Simulation summary

When LiMn3O2F6 [P21/c] is calculated with PBE+U, the ΔE_f is -2.65 eV per atom. When Cu2InAlO4 [P-3m1] (+3% biaxial strain in the (10-10) plane, other dimensions held) is calculated with SevenNet-l3i5 (machine-learned potential), the total energy per atom referenced to zero strain is 26.52 meV atom⁻¹ and the mean in-plane normal stress in the tension-positive convention is 10.83 GPa. When alpha-CsPbI3 [Pm-3m] is calculated with r2SCAN, the polycrystalline shear modulus in the Voigt-Reuss-Hill approximation is 7.84 GPa, the isotropic Young's modulus in the Voigt–Reuss–Hill (VRH) scheme is 20.35 GPa, the elastic stiffness coefficient c11 is 40.52 GPa, the elastic stiffness coefficient c12 is 4.88 GPa and the elastic stiffness coefficient c44 is 4.19 GPa. We ran PBEsol on Ga2NAs [Cm] (+1% biaxial strain in the (001) plane) and found that its cell volume per atom is 16.6 A^3/atom. We ran PBEsol on ZnIn2Se4 [I-4] (+2% biaxial strain in the (001) plane, other dimensions held) and found that its mean in-plane normal stress in the tension-positive convention is 1.465 GPa. When MoWO6 [P4mm] (-2.4% uniaxial strain along [110]) is calculated with PBE (remark: doubtful: the cells may differ in a second way, such as a distortion that only some of them made, so their differences needn't come from the stated change), the nearest-neighbor distance averaged over all atoms is 1.804 Å and the longest O–X distance (X = first-shell neighbor) is 1.925 Å. We ran r2SCAN on YScInN3 [C2/m] (+0.75% shear strain between [010] and [001]) and found that its theoretical lowest direct band-gap energy E_dir is 1.948 eV. We ran rigid-ion Morse (force field) on ZrGeSi2O8 [C2/m] (+1.6% biaxial strain in the (001) plane) and found that its total energy per atom referenced to zero strain is 6.992 meV atom⁻¹ and its mean in-plane normal stress in the tension-positive convention is 7.102 GPa. When MgSiO3 [Pbcn] (-4.5% biaxial strain in the (010) plane) is calculated with MACE-MPA-0 (machine-learned potential), the total energy per atom referenced to zero strain is 33.29 meV atom⁻¹ and the mean in-plane normal stress in the tension-positive convention is -11.05 GPa. We ran r²SCAN+rVV10 on PdNi6Cu2Sn3 [P-3m1] (-1.5% biaxial strain in the (0001) plane) and found that its cell volume per atom is 12.8 A^3/atom. We ran PET-OMAD-S (machine-learned potential) on Al2AsSb [R3m] and found that its compression modulus is 57 GPa. We ran GW (G0W0@PBE) on W3MoS2Se6 [Pm] and found that its theoretical bandgap is 1.15 eV. We ran PBEsol on TaRuCoAl [P4mm] and found that its ΔE_f is -0.49 eV per atom. We ran LDA on SnSiC2 [P63mc] (-0.5% uniaxial strain along [0001]) (remark: doubtful: it includes the strain energy of another functional's geometry) and found that its total energy per atom referenced to zero strain is -1.866 meV atom⁻¹. We ran PBEsol on monoclinic HfO2 [P21/c] (+1.5% biaxial strain in the (001) plane) and found that its cell volume per atom is 11.5 A^3/atom. As measured, unstrained HfO2 (P21/c) has a volume of 11.53 Å³/atom (diffraction). We ran PBE+D3(BJ) on TaS2 [R-3m] (-1% biaxial strain in the (0001) plane) and found that its mean density of states in a window of roughly ±0.2 eV centred on E_F is 0.454 states/eV per atom, its total energy per atom referenced to zero strain is 2.666 meV atom⁻¹ and its mean in-plane normal stress in the tension-positive convention is -2.173 GPa. When GaB3P4 [P-43m] is calculated with SCAN, the m_e* is 0.25 m_e. We ran GW (G0W0@PBE) on RbAuSe [Cmcm] (+4.5% biaxial strain in the (001) plane) and found that its theoretical bandgap is 2.87 eV. When Ta2NS [Amm2] (+2.4% uniaxial strain along [010], other dimensions held) is calculated with PET-OMAD-S (machine-learned potential), the total energy per atom referenced to zero strain is 7.544 meV atom⁻¹ and the stress along the uniaxial loading direction (positive for tension) is 7.195 GPa. When GeSi7 [Amm2] (at 1.5 GPa) is calculated with GFN1-xTB (tight binding), the cell volume per atom is 21.9 A^3/atom. When Ni3Cu4 [I4/mmm] is calculated with LDA (remark: doubtful: it includes the strain energy of another functional's geometry), the ΔE_f is 0.02 eV per atom. When wurtzite CdS [P63mc] is calculated with revPBE+D3(BJ), the elastic stiffness coefficient c33 is 84.33 GPa, the elastic stiffness coefficient c44 is 10.26 GPa, the Poisson's ratio (Voigt–Reuss–Hill average) is 0.403, the isotropic aggregate V_P is 3.926 km/s, the aggregate shear-wave velocity V_S is 1.581 km/s and the Debye temperature from elastic constants is 182.2 K. Measurements on it find a C33 of 93.8 GPa, a C44 of 15.04 GPa (wurtzite), a Poisson's ratio of 0.38, a longitudinal speed of sound of 4.5 km/s (300 K), a transverse speed of sound of 1.79 km/s and a Debye temperature of 215 K (wurtzite, calorimetric, low-temperature limit). We ran r2SCAN on Hg6PAs3 [R-3m] (on the lattice of Cd6PAs3) and found that its D(E_F) is 0.420 states/eV per atom. We ran PBE on Al2PAs [R3m] (+1% biaxial strain in the (0001) plane) and found that its theoretical bandgap is 1.49 eV. When KAg2CoO3 [Pnma] is calculated with PBE+U, the largest on-site spin moment is 2.870 Bohr magnetons. When BAl3N4 [C2/m] is calculated with PBEsol, the mean bond length between the B site and its 3 nearest neighbours is 1.575 Å. When kieserite-type MgH2SeO5 (-3% uniaxial strain along [010]) is calculated with PBE, the longest Se–X distance (X = first-shell neighbor) is 1.681 Å and the average Poisson strain is 0.954 %. When ZrPdTe2S2 [P2/m] is calculated with LAK, the theoretical bandgap is 0.00 eV. When diamond cubic Si is calculated with MACE-MPA-0 (machine-learned potential), the polycrystalline shear modulus in the Voigt-Reuss-Hill approximation is 49.18 GPa, the isotropic Young's modulus in the Voigt–Reuss–Hill (VRH) scheme is 124.0 GPa, the total energy per atom referenced to the hexagonal diamond (lonsdaleite) phase is 2.89 meV atom⁻¹, the Poisson's ratio (Voigt–Reuss–Hill average) is 0.261, the Vickers hardness H_V from an empirical formula is 7.426 GPa and the isotropic aggregate V_P is 8.158 km/s. Experiment gives Si (Fd-3m) a shear modulus of 64.1 GPa, a Young's modulus of 160 GPa (roughly), a Poisson's ratio of 0.23 (substrate), a microindentation hardness of 11.27 GPa and a longitudinal speed of sound of 8.98 km/s (cubic, 0 K). When Ga2Cd3SnO8 [Cm] is calculated with mBJ, the m_e* is 0.31 m_e. When In2AlAs3 [P3m1] (-1.2% uniaxial strain along [11-20]) is calculated with PBEsol, the cell volume per atom is 26.1 A^3/atom. We ran PBEsol on InGa2P3 [I-4m2] (+1.5% biaxial strain in the (110) plane) and found that its strain component in the direction normal to (110) is -1.489 %.